Relaxed structures from a DFT study of Cd on Dy's site in Dy2O3 (Ia-3)

They can include metastable forms and reference structures, such as a clean host or a free molecule. Learned potentials proposed many of the starting structures, and made any amorphous part.

A periodic cell (CdDy31O48, charge -3), relaxed in r2SCAN:
80
Lattice="0 0 -10.5989 0 10.5989 0 10.5989 0 0" pbc="T T T"
Dy 7.951 2.282 -10.596
Dy 2.614 2.951 -10.556
Dy 5.276 5.285 -10.593
Dy 7.939 7.598 -10.591
Dy 5.356 10.546 -10.589
Dy 0.091 0.027 -10.521
Dy 2.675 8.294 -10.543
O 4.323 1.719 -10.15
O 6.804 3.917 -9.566
O 1.504 6.632 -9.57
O 9.081 9.213 -9.544
O 4.36 9.015 -9.318
O 9.524 1.488 -9.208
O 0.951 3.902 -9.208
O 6.36 6.769 -9.217
O 6.726 0.997 -9.075
O 3.905 4.293 -9.093
O 9.212 6.318 -9.124
O 1.287 9.344 -9.131
Cd 2.451 0.666 -8.475
Dy 5.272 2.595 -8.353
Dy 10.577 7.904 -8.269
Dy 2.286 5.281 -7.952
Dy 7.59 5.287 -7.954
Dy 8.31 10.577 -7.934
Dy 0.062 2.596 -7.621
Dy 5.24 8.001 -7.59
O 9.241 4.252 -6.801
O 3.909 6.31 -6.797
O 6.698 9.539 -6.8
O 6.367 3.819 -6.698
O 1.029 6.763 -6.656
O 4.357 1.609 -6.609
O 9.552 9.068 -6.637
O 1.261 1.069 -6.549
O 9.071 1.355 -6.33
O 1.511 3.919 -6.322
O 6.783 6.66 -6.334
O 3.96 9.077 -6.12
Dy 5.273 0.009 -5.365
Dy 2.667 2.254 -5.317
Dy 7.938 2.981 -5.326
Dy 0.005 5.266 -5.296
Dy 5.277 5.263 -5.325
Dy 2.66 7.595 -5.295
Dy 7.927 8.269 -5.29
Dy 10.579 10.582 -5.247
O 6.822 1.372 -4.257
O 3.8 3.911 -4.254
O 9.096 6.641 -4.254
O 1.481 9.196 -4.236
O 1.038 1.465 -3.863
O 9.542 3.779 -3.929
O 4.259 6.751 -3.917
O 6.361 9.095 -3.925
O 3.94 1.032 -3.787
O 6.665 4.244 -3.812
O 1.354 6.317 -3.781
O 9.22 9.493 -3.767
Dy 5.304 2.624 -2.963
Dy 0.009 7.936 -2.969
Dy 8.279 5.278 -2.652
Dy 7.628 10.59 -2.662
Dy 3.003 5.277 -2.641
Dy 2.322 10.58 -2.643
Dy 0.003 2.624 -2.3
Dy 5.302 7.938 -2.326
O 9.267 1.018 -1.476
O 1.362 4.248 -1.502
O 6.667 6.324 -1.5
O 3.948 9.525 -1.519
O 6.459 1.476 -1.431
O 4.278 3.868 -1.423
O 9.528 6.793 -1.382
O 1.062 9.106 -1.374
O 1.506 1.379 -1.109
O 9.087 3.919 -1.051
O 6.844 9.188 -1.1
O 3.801 6.667 -1.048
Dy 0.003 5.304 -0.011

A periodic cell (CdDy31O48, charge -2, atomic moments summing to 0.6 μB), relaxed in r2SCAN with forces of up to 0.11 eV/Å left:
80
Lattice="0 0 -10.5989 0 10.5989 0 10.5989 0 0" pbc="T T T"
Dy 2.62 2.961 -10.562
Dy 5.286 5.292 -10.596
Dy 2.662 8.291 -10.574
Dy 5.342 10.555 -10.591
Dy 0.07 0.025 -10.539
O 4.076 1.521 -9.853
O 6.803 3.922 -9.57
O 1.502 6.64 -9.57
O 9.088 9.22 -9.554
O 4.307 9.054 -9.286
O 9.532 1.496 -9.221
O 0.997 3.864 -9.223
O 6.351 6.781 -9.225
O 6.717 1.019 -9.099
O 3.919 4.274 -9.098
O 9.218 6.327 -9.12
O 1.306 9.401 -9.144
Dy 5.3 2.619 -8.327
Dy 10.587 7.92 -8.281
Cd 2.769 0.304 -8.216
Dy 2.299 5.29 -7.951
Dy 7.599 5.295 -7.954
Dy 8.309 10.587 -7.944
Dy 0.057 2.6 -7.63
Dy 5.25 7.997 -7.598
O 9.245 4.247 -6.81
O 3.918 6.323 -6.801
O 6.69 9.552 -6.807
O 6.367 3.82 -6.689
O 1.038 6.776 -6.667
O 9.554 9.082 -6.655
O 1.298 1.062 -6.633
O 4.322 1.585 -6.639
O 9.088 1.363 -6.339
O 1.509 3.925 -6.334
O 6.787 6.67 -6.344
O 3.893 9.144 -6.212
Dy 5.269 0.005 -5.358
Dy 2.658 2.274 -5.316
Dy 7.948 2.987 -5.32
Dy 0.006 5.28 -5.305
Dy 5.288 5.282 -5.32
Dy 2.661 7.611 -5.307
Dy 7.934 8.281 -5.299
Dy 10.593 10.586 -5.274
O 6.811 1.379 -4.256
O 3.804 3.919 -4.253
O 9.099 6.655 -4.262
O 1.484 9.207 -4.242
O 1.041 1.476 -3.889
O 9.551 3.789 -3.931
O 4.256 6.768 -3.927
O 6.35 9.102 -3.936
O 3.933 1.038 -3.799
O 6.669 4.251 -3.812
O 1.363 6.325 -3.791
O 9.217 9.52 -3.786
Dy 5.301 2.633 -2.986
Dy 0.004 7.943 -2.985
Dy 8.287 5.289 -2.659
Dy 7.616 10.595 -2.664
Dy 2.998 5.282 -2.647
Dy 2.319 10.585 -2.648
Dy 0.002 2.632 -2.306
Dy 5.304 7.94 -2.328
O 9.246 1.031 -1.488
O 1.364 4.249 -1.504
O 6.669 6.326 -1.503
O 3.944 9.531 -1.517
O 6.391 1.483 -1.4
O 4.253 3.814 -1.384
O 9.541 6.792 -1.382
O 1.054 9.106 -1.382
O 1.504 1.374 -1.085
O 9.095 3.923 -1.055
O 3.804 6.662 -1.053
O 6.833 9.193 -1.094
Dy 7.953 2.292 -0.007
Dy 0 5.302 -0.011
Dy 7.945 7.6 -0.001

A periodic cell (CdDy63O96, charge -1), relaxed in r2SCAN:
160
Lattice="-10.5989 -10.5989 0 -10.5989 0 -10.5989 0 -10.5989 -10.5989" pbc="T T T"
Cd -21.195 -21.194 -21.195
O -12.153 -12.012 -20.096
O -14.855 -14.403 -19.826
O -17.262 -16.935 -19.693
Dy -12.892 -10.593 -18.566
Dy -13.59 -15.895 -18.55
Dy -15.89 -13.244 -18.205
Dy -10.601 -7.956 -18.213
O -17.264 -14.848 -17.39
O -14.523 -11.64 -17.39
O -9.219 -9.546 -17.386
O -16.935 -19.693 -17.262
O -14.848 -17.39 -17.264
O -11.633 -12.093 -17.257
O -19.693 -17.262 -16.935
O -14.397 -14.522 -16.94
O -12.084 -9.226 -16.92
Dy -13.244 -18.205 -15.889
Dy -15.895 -15.895 -15.895
Dy -18.55 -13.59 -15.895
Dy -13.242 -12.898 -15.902
Dy -10.594 -10.597 -15.901
Dy -7.945 -8.286 -15.898
O -14.403 -19.826 -14.855
O -12.094 -14.523 -14.851
O -14.405 -9.226 -14.853
O -17.39 -17.264 -14.848
O -9.096 -11.972 -14.85
O -11.64 -17.39 -14.523
O -16.94 -14.397 -14.522
O -14.851 -12.094 -14.523
O -9.548 -9.101 -14.521
O -11.645 -6.799 -14.527
O -14.522 -16.94 -14.397
O -19.826 -14.855 -14.403
O -9.226 -14.853 -14.405
O -11.969 -11.64 -14.395
O -6.67 -9.554 -14.399
Dy -15.895 -18.55 -13.59
Dy -10.597 -13.249 -13.593
Dy -12.912 -5.299 -13.252
Dy -18.205 -15.889 -13.244
Dy -12.898 -15.902 -13.242
Dy -13.593 -10.597 -13.249
Dy -8.29 -10.599 -13.248
Dy -2.984 -10.596 -13.241
Dy -10.594 -18.567 -12.891
Dy -5.299 -13.252 -12.912
Dy -15.901 -13.242 -12.898
Dy -10.599 -7.949 -12.908
O -12.013 -20.097 -12.152
O -9.225 -16.921 -12.084
O -14.523 -14.852 -12.094
O -17.256 -11.633 -12.093
O -6.676 -11.65 -12.097
O -11.97 -9.555 -12.094
O -9.226 -6.348 -12.101
O -11.64 -14.395 -11.969
O -20.095 -12.153 -12.013
O -9.556 -12.094 -11.97
O -14.85 -9.097 -11.972
O -4.277 -9.114 -11.972
O -6.345 -6.794 -11.973
O -11.652 -3.812 -11.978
O -3.812 -11.978 -11.652
O -12.093 -17.257 -11.633
O -17.39 -14.523 -11.639
O -6.799 -14.527 -11.645
O -14.395 -11.969 -11.64
O -9.104 -9.228 -11.642
O -12.097 -6.676 -11.65
Dy -7.956 -18.213 -10.602
Dy -10.597 -15.902 -10.594
Dy -13.249 -13.593 -10.597
Dy -18.566 -12.892 -10.594
Dy -7.949 -12.908 -10.599
Dy -15.901 -10.594 -10.597
Dy -10.599 -10.599 -10.599
Dy -5.296 -10.604 -10.6
Dy -13.248 -8.29 -10.599
Dy -2.631 -8.307 -10.604
Dy -7.949 -7.605 -10.601
Dy -10.6 -5.296 -10.604
Dy -5.299 -5.301 -10.599
Dy -13.241 -2.983 -10.596
O -12.095 -11.971 -9.555
O -6.803 -9.229 -9.557
O -14.399 -6.67 -9.554
O -3.807 -6.675 -9.558
O -9.105 -3.941 -9.565
O -9.101 -14.522 -9.548
O -17.386 -9.219 -9.546
O -9.546 -17.386 -9.219
O -14.853 -14.405 -9.225
O -16.921 -12.084 -9.225
O -6.348 -12.101 -9.226
O -11.642 -9.104 -9.228
O -1.101 -9.046 -9.185
O -9.557 -6.803 -9.229
O -11.972 -14.85 -9.097
O -9.228 -11.642 -9.104
O -3.941 -9.565 -9.105
O -14.521 -9.548 -9.1
O -6.674 -6.347 -9.103
O -11.972 -4.277 -9.114
O -9.185 -1.1 -9.047
Dy -10.599 -13.249 -8.29
Dy -5.296 -7.956 -8.3
Dy -15.898 -7.945 -8.286
Dy -10.604 -2.631 -8.307
Dy -18.213 -10.602 -7.956
Dy -8.3 -5.296 -7.956
Dy -2.992 -5.309 -7.954
Dy -8.286 -15.899 -7.945
Dy -12.908 -10.599 -7.949
Dy -7.605 -10.601 -7.949
Dy -10.601 -7.949 -7.605
Dy -5.303 -2.649 -7.609
O -14.527 -11.645 -6.799
O -9.229 -9.557 -6.803
O -11.973 -6.345 -6.794
O -1.372 -6.343 -6.795
O -6.675 -4.258 -6.801
O -9.554 -14.399 -6.67
O -11.65 -12.097 -6.676
O -6.347 -9.104 -6.674
O -4.258 -6.801 -6.675
O -9.558 -3.807 -6.675
O -6.794 -11.973 -6.345
O -12.101 -9.226 -6.348
O -9.104 -6.674 -6.346
O -3.807 -3.934 -6.35
O -6.794 -1.372 -6.343
Dy -13.252 -12.912 -5.3
Dy -10.604 -10.6 -5.296
Dy -5.301 -10.6 -5.299
Dy -7.956 -8.3 -5.296
Dy -2.649 -7.609 -5.303
Dy -10.599 -5.299 -5.3
Dy -5.302 -5.302 -5.302
Dy -0.001 -5.3 -5.299
Dy -7.954 -2.992 -5.309
Dy -5.298 0 -5.3
O -9.114 -11.972 -4.278
O -6.801 -6.675 -4.258
O -1.505 -3.936 -4.262
O -9.565 -9.105 -3.94
O -6.35 -3.807 -3.933
O -4.262 -1.505 -3.936
O -11.978 -11.652 -3.812
O -6.676 -9.558 -3.807
O -3.933 -6.35 -3.807
Dy -10.596 -13.241 -2.984
Dy -5.309 -7.954 -2.992
Dy -8.307 -10.605 -2.631
Dy -7.609 -5.303 -2.649
O -3.936 -4.262 -1.505
O -6.343 -6.795 -1.372
O -9.046 -9.186 -1.1
Dy -5.3 -5.299 -0.001

A periodic cell (CdDy63O96, charge +1, atomic moments summing to 1.7 μB), relaxed in r2SCAN:
160
Lattice="-10.5989 -10.5989 0 -10.5989 0 -10.5989 0 -10.5989 -10.5989" pbc="T T T"
O -12.076 -11.97 -20.159
O -14.848 -14.396 -19.835
O -17.274 -16.945 -19.703
Dy -13.592 -15.894 -18.546
Dy -12.907 -10.606 -18.534
Dy -15.902 -13.249 -18.209
Dy -10.575 -7.942 -18.202
O -17.273 -14.852 -17.395
O -14.525 -11.644 -17.398
O -9.223 -9.555 -17.393
O -16.944 -19.703 -17.274
O -14.852 -17.394 -17.273
O -11.647 -12.099 -17.282
O -12.094 -9.225 -16.966
O -19.703 -17.275 -16.945
O -14.407 -14.525 -16.946
Dy -13.249 -18.208 -15.902
Dy -15.9 -15.9 -15.9
Dy -18.546 -13.592 -15.894
Dy -13.251 -12.911 -15.898
Dy -10.598 -10.602 -15.895
Dy -7.946 -8.292 -15.889
O -17.395 -17.273 -14.853
O -12.098 -14.528 -14.854
O -9.105 -11.97 -14.855
O -14.4 -9.226 -14.857
O -14.396 -19.834 -14.848
O -11.644 -17.398 -14.526
O -16.946 -14.407 -14.525
O -14.854 -12.098 -14.529
O -9.556 -9.104 -14.529
O -11.645 -6.796 -14.53
O -14.526 -16.945 -14.407
O -9.226 -14.858 -14.4
O -19.834 -14.849 -14.396
O -11.972 -11.645 -14.409
O -6.668 -9.553 -14.402
Dy -15.894 -18.546 -13.593
Dy -10.598 -13.25 -13.591
Dy -12.911 -15.897 -13.252
Dy -13.59 -10.599 -13.25
Dy -2.996 -10.623 -13.256
Dy -12.906 -5.309 -13.251
Dy -18.209 -15.902 -13.249
Dy -8.292 -10.598 -13.247
Dy -10.608 -18.534 -12.908
Dy -15.897 -13.251 -12.911
Dy -5.309 -13.252 -12.906
Dy -10.599 -7.951 -12.906
O -11.972 -20.158 -12.077
O -9.225 -16.968 -12.095
O -14.528 -14.854 -12.098
O -17.282 -11.647 -12.1
O -6.669 -11.641 -12.093
O -11.973 -9.553 -12.095
O -9.228 -6.342 -12.092
O -11.644 -14.408 -11.972
O -20.159 -12.078 -11.972
O -9.553 -12.095 -11.973
O -14.855 -9.106 -11.97
O -4.231 -9.102 -11.973
O -6.34 -6.798 -11.972
O -11.643 -3.805 -11.975
O -12.1 -17.282 -11.647
O -17.398 -14.526 -11.643
O -6.797 -14.53 -11.645
O -14.408 -11.972 -11.645
O -3.805 -11.974 -11.642
O -9.103 -9.225 -11.644
O -12.093 -6.669 -11.641
Dy -7.942 -18.202 -10.575
Dy -10.602 -15.895 -10.598
Dy -13.25 -13.591 -10.598
Dy -18.534 -12.907 -10.607
Dy -7.951 -12.906 -10.599
Dy -15.895 -10.598 -10.602
Dy -10.599 -10.6 -10.6
Dy -5.303 -10.599 -10.595
Dy -13.246 -8.292 -10.599
Dy -2.663 -8.291 -10.591
Dy -7.948 -7.607 -10.599
Dy -10.595 -5.303 -10.6
Dy -5.299 -5.3 -10.599
Dy -13.256 -2.996 -10.623
O -9.105 -14.529 -9.556
O -12.095 -11.973 -9.554
O -17.393 -9.223 -9.556
O -6.79 -9.226 -9.553
O -14.402 -6.668 -9.553
O -3.799 -6.673 -9.554
O -9.098 -3.916 -9.551
O -9.555 -17.393 -9.223
O -14.858 -14.4 -9.226
O -16.967 -12.096 -9.225
O -6.343 -12.092 -9.228
O -11.644 -9.103 -9.225
O -1.039 -9.12 -9.227
O -9.553 -6.789 -9.226
O -11.97 -14.855 -9.106
O -9.225 -11.645 -9.103
O -14.529 -9.556 -9.104
O -3.916 -9.55 -9.098
O -6.669 -6.344 -9.1
O -11.973 -4.23 -9.103
O -9.226 -1.04 -9.121
Dy -10.598 -13.247 -8.292
Dy -15.889 -7.946 -8.292
Dy -5.301 -7.947 -8.286
Dy -10.59 -2.663 -8.291
Dy -12.906 -10.599 -7.951
Dy -8.291 -15.889 -7.947
Dy -18.202 -10.575 -7.942
Dy -7.607 -10.599 -7.948
Dy -8.286 -5.301 -7.947
Dy -2.989 -5.296 -7.948
Dy -10.599 -7.948 -7.607
Dy -5.304 -2.652 -7.606
O -14.53 -11.645 -6.796
O -9.226 -9.553 -6.789
O -11.972 -6.34 -6.799
O -1.364 -6.35 -6.802
O -6.672 -4.253 -6.791
O -9.553 -14.402 -6.668
O -11.641 -12.093 -6.669
O -6.344 -9.1 -6.669
O -4.252 -6.791 -6.672
O -9.554 -3.8 -6.673
O -6.798 -11.972 -6.341
O -12.092 -9.228 -6.343
O -9.1 -6.67 -6.344
O -3.803 -3.925 -6.345
O -6.802 -1.365 -6.35
Dy -13.251 -12.906 -5.309
Dy -10.6 -10.595 -5.303
Dy -5.299 -10.599 -5.3
Dy -7.947 -8.287 -5.3
Dy -2.652 -7.606 -5.303
Dy -10.599 -5.299 -5.301
Dy -5.298 -5.298 -5.298
Dy 0 -5.3 -5.3
Dy -7.949 -2.99 -5.296
Dy -5.299 -0.001 -5.3
O -6.791 -6.672 -4.252
O -1.495 -3.923 -4.253
O -9.103 -11.973 -4.232
O -9.551 -9.099 -3.915
O -6.345 -3.804 -3.925
O -4.253 -1.496 -3.924
O -11.975 -11.642 -3.805
O -6.672 -9.555 -3.8
O -3.925 -6.346 -3.803
Dy -10.623 -13.256 -2.997
Dy -5.296 -7.949 -2.989
Dy -8.291 -10.592 -2.664
Dy -7.606 -5.304 -2.652
O -3.923 -4.253 -1.496
O -6.35 -6.802 -1.364
O -9.122 -9.228 -1.039
Dy -5.3 -5.3 -0.001
Cd 0 0 0

A periodic cell (CdDy63O96, charge -3), relaxed in r2SCAN:
160
Lattice="-10.5989 -10.5989 0 -10.5989 0 -10.5989 0 -10.5989 -10.5989" pbc="T T T"
Cd -20.725 -20.723 -20.724
O -12.203 -12.04 -19.995
O -14.85 -14.401 -19.823
O -17.248 -16.918 -19.674
Dy -13.592 -15.902 -18.551
Dy -12.915 -10.555 -18.576
Dy -15.878 -13.24 -18.21
Dy -10.569 -7.98 -18.236
O -17.25 -14.842 -17.384
O -14.519 -11.641 -17.387
O -14.842 -17.385 -17.25
O -9.186 -9.558 -17.307
O -16.917 -19.674 -17.248
O -11.631 -12.103 -17.215
O -19.674 -17.248 -16.917
O -14.39 -14.52 -16.939
O -12.055 -9.241 -16.84
Dy -13.24 -18.21 -15.878
Dy -15.889 -15.889 -15.889
Dy -18.551 -13.592 -15.902
Dy -13.238 -12.895 -15.896
Dy -10.584 -10.607 -15.898
Dy -7.944 -8.287 -15.886
O -12.089 -14.529 -14.856
O -14.413 -9.222 -14.859
O -14.4 -19.824 -14.85
O -17.384 -17.25 -14.842
O -9.086 -11.991 -14.834
O -11.641 -17.387 -14.519
O -16.938 -14.391 -14.52
O -14.856 -12.089 -14.529
O -9.54 -9.105 -14.499
O -11.648 -6.797 -14.523
O -14.52 -16.939 -14.391
O -19.824 -14.851 -14.4
O -9.222 -14.859 -14.413
O -11.966 -11.654 -14.374
O -6.671 -9.554 -14.394
Dy -15.901 -18.551 -13.592
Dy -10.596 -13.261 -13.592
Dy -13.592 -10.596 -13.261
Dy -8.291 -10.607 -13.251
Dy -12.925 -5.297 -13.255
Dy -18.21 -15.878 -13.24
Dy -12.896 -15.896 -13.238
Dy -2.958 -10.581 -13.226
Dy -10.555 -18.576 -12.915
Dy -5.297 -13.256 -12.925
Dy -15.896 -13.238 -12.895
Dy -10.605 -7.957 -12.917
O -12.04 -19.995 -12.202
O -9.241 -16.84 -12.055
O -14.529 -14.856 -12.089
O -6.689 -11.673 -12.115
O -17.215 -11.631 -12.103
O -11.972 -9.561 -12.099
O -9.232 -6.364 -12.121
O -11.655 -14.374 -11.966
O -19.994 -12.203 -12.04
O -9.561 -12.1 -11.972
O -14.834 -9.086 -11.991
O -4.332 -9.135 -11.99
O -6.353 -6.79 -11.976
O -11.661 -3.814 -11.981
O -14.374 -11.966 -11.654
O -3.814 -11.981 -11.661
O -12.115 -6.69 -11.673
O -12.103 -17.215 -11.631
O -17.387 -14.519 -11.642
O -6.797 -14.523 -11.647
O -9.112 -9.239 -11.644
Dy -7.98 -18.237 -10.569
Dy -10.607 -15.898 -10.583
Dy -13.261 -13.592 -10.595
Dy -18.576 -12.916 -10.555
Dy -7.957 -12.917 -10.605
Dy -15.898 -10.584 -10.607
Dy -10.606 -10.606 -10.606
Dy -5.311 -10.617 -10.618
Dy -13.251 -8.291 -10.607
Dy -2.666 -8.263 -10.649
Dy -7.962 -7.612 -10.611
Dy -10.618 -5.311 -10.617
Dy -5.321 -5.29 -10.592
Dy -13.226 -2.959 -10.581
O -12.1 -11.972 -9.561
O -17.307 -9.186 -9.558
O -6.837 -9.242 -9.577
O -14.394 -6.671 -9.554
O -3.867 -6.665 -9.581
O -9.112 -4.034 -9.621
O -9.105 -14.5 -9.54
O -9.558 -17.307 -9.186
O -14.859 -14.413 -9.222
O -16.84 -12.055 -9.241
O -6.364 -12.121 -9.232
O -11.644 -9.112 -9.239
O -9.577 -6.837 -9.242
O -11.991 -14.834 -9.086
O -9.239 -11.644 -9.112
O -4.034 -9.621 -9.111
O -14.5 -9.54 -9.104
O -6.699 -6.361 -9.114
O -11.99 -4.332 -9.135
O -1.477 -8.727 -8.969
O -8.969 -1.478 -8.726
Dy -10.607 -13.251 -8.291
Dy -5.311 -7.972 -8.32
Dy -15.887 -7.944 -8.287
Dy -10.649 -2.667 -8.263
Dy -18.237 -10.569 -7.98
Dy -12.917 -10.605 -7.957
Dy -7.612 -10.61 -7.962
Dy -8.32 -5.311 -7.972
Dy -2.993 -5.342 -7.962
Dy -8.287 -15.887 -7.944
Dy -10.61 -7.962 -7.612
Dy -5.311 -2.636 -7.613
O -14.523 -11.648 -6.797
O -9.242 -9.577 -6.837
O -11.976 -6.353 -6.79
O -1.368 -6.322 -6.769
O -6.687 -4.265 -6.821
O -9.554 -14.395 -6.671
O -11.673 -12.115 -6.689
O -6.361 -9.114 -6.699
O -4.265 -6.821 -6.687
O -9.581 -3.867 -6.665
O -6.79 -11.976 -6.354
O -12.121 -9.232 -6.364
O -9.114 -6.699 -6.361
O -3.813 -3.951 -6.353
O -6.769 -1.368 -6.322
Dy -13.256 -12.925 -5.297
Dy -10.616 -10.618 -5.311
Dy -5.29 -10.592 -5.321
Dy -7.972 -8.32 -5.31
Dy -2.636 -7.613 -5.311
Dy -10.592 -5.321 -5.29
Dy -5.319 -5.318 -5.318
Dy -0.003 -5.302 -5.298
Dy -7.963 -2.993 -5.342
Dy -5.298 -0.003 -5.302
O -9.135 -11.99 -4.332
O -6.822 -6.687 -4.265
O -1.509 -3.942 -4.258
O -9.621 -9.112 -4.034
O -6.353 -3.813 -3.951
O -6.665 -9.581 -3.867
O -4.258 -1.509 -3.941
O -11.981 -11.661 -3.814
O -3.951 -6.353 -3.813
Dy -10.581 -13.226 -2.959
Dy -5.342 -7.963 -2.993
Dy -8.263 -10.65 -2.667
Dy -7.613 -5.311 -2.636
O -8.727 -8.969 -1.477
O -3.942 -4.259 -1.509
O -6.322 -6.769 -1.368
Dy -5.302 -5.298 -0.003

A periodic cell (CdDy63O96, charge -2, atomic moments summing to 0.6 μB), relaxed in r2SCAN:
160
Lattice="-10.5989 -10.5989 0 -10.5989 0 -10.5989 0 -10.5989 -10.5989" pbc="T T T"
Cd -20.989 -20.989 -20.988
O -12.15 -12.006 -20.06
O -14.85 -14.399 -19.826
O -17.255 -16.926 -19.682
Dy -13.592 -15.899 -18.552
Dy -12.908 -10.579 -18.573
Dy -15.887 -13.244 -18.208
Dy -10.582 -7.973 -18.226
O -17.261 -14.846 -17.388
O -14.527 -11.644 -17.388
O -16.926 -19.683 -17.255
O -14.847 -17.389 -17.261
O -9.207 -9.559 -17.342
O -11.638 -12.101 -17.237
O -19.683 -17.255 -16.925
O -14.396 -14.524 -16.94
O -12.073 -9.235 -16.882
Dy -13.244 -18.208 -15.887
Dy -15.895 -15.895 -15.894
Dy -18.552 -13.592 -15.899
Dy -13.244 -12.9 -15.899
Dy -10.594 -10.604 -15.9
Dy -7.947 -8.29 -15.893
O -12.092 -14.527 -14.856
O -14.409 -9.224 -14.856
O -14.399 -19.826 -14.85
O -17.389 -17.261 -14.846
O -9.094 -11.983 -14.841
O -11.644 -17.388 -14.527
O -16.94 -14.396 -14.524
O -14.857 -12.092 -14.527
O -9.547 -9.105 -14.51
O -11.646 -6.796 -14.524
O -14.524 -16.941 -14.396
O -19.826 -14.85 -14.398
O -9.224 -14.857 -14.409
O -11.97 -11.651 -14.385
O -6.672 -9.556 -14.398
Dy -15.899 -18.553 -13.591
Dy -10.598 -13.256 -13.593
Dy -13.593 -10.598 -13.256
Dy -8.292 -10.605 -13.25
Dy -12.916 -5.296 -13.25
Dy -18.208 -15.887 -13.244
Dy -12.9 -15.899 -13.244
Dy -2.963 -10.588 -13.226
Dy -10.579 -18.573 -12.907
Dy -5.296 -13.251 -12.915
Dy -15.899 -13.244 -12.899
Dy -10.603 -7.954 -12.912
O -12.007 -20.06 -12.149
O -9.235 -16.882 -12.072
O -14.527 -14.857 -12.091
O -6.684 -11.661 -12.106
O -17.238 -11.638 -12.101
O -11.972 -9.56 -12.098
O -9.229 -6.358 -12.111
O -11.651 -14.386 -11.969
O -20.06 -12.15 -12.007
O -9.56 -12.099 -11.971
O -14.842 -9.094 -11.983
O -4.304 -9.126 -11.983
O -6.349 -6.795 -11.974
O -11.653 -3.812 -11.977
O -14.386 -11.97 -11.65
O -3.812 -11.977 -11.653
O -12.106 -6.684 -11.661
O -12.101 -17.238 -11.638
O -17.389 -14.527 -11.644
O -6.796 -14.525 -11.645
O -9.109 -9.235 -11.643
Dy -7.974 -18.227 -10.581
Dy -10.604 -15.901 -10.593
Dy -13.256 -13.593 -10.598
Dy -18.573 -12.908 -10.579
Dy -7.955 -12.913 -10.602
Dy -15.901 -10.594 -10.604
Dy -10.604 -10.604 -10.604
Dy -5.304 -10.609 -10.608
Dy -13.251 -8.292 -10.604
Dy -2.656 -8.282 -10.627
Dy -7.957 -7.611 -10.605
Dy -10.608 -5.304 -10.608
Dy -5.311 -5.296 -10.595
Dy -13.226 -2.963 -10.587
O -12.099 -11.972 -9.559
O -17.343 -9.206 -9.558
O -6.821 -9.236 -9.567
O -14.398 -6.672 -9.555
O -3.837 -6.668 -9.565
O -9.107 -3.993 -9.589
O -9.105 -14.511 -9.546
O -9.559 -17.342 -9.206
O -14.857 -14.409 -9.223
O -16.883 -12.073 -9.235
O -6.358 -12.111 -9.229
O -11.644 -9.109 -9.234
O -9.567 -6.821 -9.236
O -11.983 -14.842 -9.093
O -9.235 -11.644 -9.108
O -3.993 -9.59 -9.107
O -14.511 -9.547 -9.104
O -1.29 -8.901 -9.088
O -6.687 -6.354 -9.109
O -11.984 -4.304 -9.126
O -9.089 -1.289 -8.902
Dy -10.604 -13.251 -8.291
Dy -5.307 -7.962 -8.307
Dy -15.894 -7.947 -8.29
Dy -10.627 -2.656 -8.282
Dy -18.227 -10.581 -7.973
Dy -12.913 -10.603 -7.954
Dy -7.611 -10.605 -7.956
Dy -8.307 -5.306 -7.962
Dy -2.993 -5.322 -7.955
Dy -8.29 -15.894 -7.947
Dy -10.605 -7.957 -7.611
Dy -5.307 -2.64 -7.611
O -14.525 -11.646 -6.796
O -9.236 -9.567 -6.821
O -11.974 -6.349 -6.795
O -1.367 -6.336 -6.784
O -6.679 -4.26 -6.81
O -9.556 -14.398 -6.671
O -11.661 -12.106 -6.683
O -6.354 -9.11 -6.687
O -4.26 -6.81 -6.679
O -9.565 -3.836 -6.668
O -12.111 -9.229 -6.358
O -9.11 -6.687 -6.354
O -6.795 -11.974 -6.349
O -3.808 -3.94 -6.348
O -6.785 -1.367 -6.336
Dy -13.251 -12.915 -5.296
Dy -10.609 -10.608 -5.304
Dy -5.297 -10.595 -5.31
Dy -7.962 -8.307 -5.306
Dy -2.64 -7.611 -5.306
Dy -10.596 -5.31 -5.296
Dy -5.31 -5.309 -5.309
Dy -0.002 -5.3 -5.297
Dy -7.956 -2.992 -5.321
Dy -5.298 -0.002 -5.3
O -9.126 -11.984 -4.304
O -6.811 -6.679 -4.26
O -1.504 -3.935 -4.256
O -9.59 -9.107 -3.992
O -6.349 -3.808 -3.94
O -4.256 -1.504 -3.935
O -11.977 -11.653 -3.812
O -6.668 -9.565 -3.836
O -3.94 -6.349 -3.808
Dy -10.588 -13.226 -2.963
Dy -5.322 -7.956 -2.992
Dy -8.282 -10.627 -2.656
Dy -7.612 -5.306 -2.639
O -3.935 -4.257 -1.504
O -6.337 -6.785 -1.367
O -8.901 -9.089 -1.289
Dy -5.301 -5.298 -0.001
